Calculated properties

Crystal  Space group  System  Method  Volume per atom [A^3/atom]  observed
BeHgGeTe4  I-4, #82  -  HSE  30  -
Ta2Mo2CN3  Pm, #6  -  r²SCAN  11  -
MgAu4Sn  F-43m, #216  -  r²SCAN  20  -
Nb2VAu9  P-3m1, #164  -  PET-OMat-S (machine-learned potential)  18  -
Si3Ge2Sn  P3m1, #156  -  PET-OMat-S (machine-learned potential)  24  -
In2Pb  C2/m, #12  -  PET-MAD-S 1.6 (machine-learned potential)  28  -
NaN3 (sodium azide)  P4/mmm, #123  -  SevenNet-l3i5+D3(BJ) (machine-learned potential)  13  -
Zr2Se  P63/mmc  +1.5% biaxial strain in the (11-20) plane  PET-MAD-S 1.6 (machine-learned potential)  22  unstrained Zr2Se (Pnnm): volume 19.98 Å³/atom (diffraction)
γ-cesium lead triiodide  Pnma, #62  (001)-plane biaxial strain: +1%  HSE  48  unstrained CsPbI3 (Pnma): volume 44.51 Å³/atom (295 K, diffraction)
Pt4Ni6LiAu  I4/mmm, #139  -  GGA-PBEsol  13  -
ε-indium monoselenide  -  ε_[0001] = +0.8%, uniaxial  HSE06+D3  30  -
RbAg2RhF6  R-3, #148  (11-20)-plane biaxial strain: -0.8%  WC  16  -
beta-beryllia  -  (110)-plane biaxial strain: +2%  r2SCAN+rVV10  7  unstrained BeO (P42/mnm): volume 6.97 Å³/atom (diffraction)
Ga2Al3Sb5  Cm  -  optPBE-vdW  30  -
wurtzite GaP  P63mc  -1.5% biaxial strain in the (11-20) plane  r²SCAN  20  unstrained GaP (F-43m): volume 20.24 Å³/atom (diffraction)
GeSi4  Imm2  -  PET-OMat-S (machine-learned potential)  21  -
Ta2Ni4Al3Ge3  I4/mmm, #139  -  HSE  13  -
Pb2SnSTe2  P3m1, #156  -  GGA-PBEsol  30  -
Cs4SiGeS6  Cm, #8  under an applied pressure of 4 GPa  GGA-PBEsol  28  -
GaSb (gallium antimonide)  -  -  vdW-DF-C09  29  -
Cd4Zn2STe5  P3m1, #156  -  HSE  32  -
Sc3Cu2Zn  P4/mmm, #123  -  r²SCAN  17  -
SrLa2Hg3  P4/mmm, #123  -  HSE  31  -
In3AlP2Sb2  Pmm2, #25  -  optPBE-vdW  30  -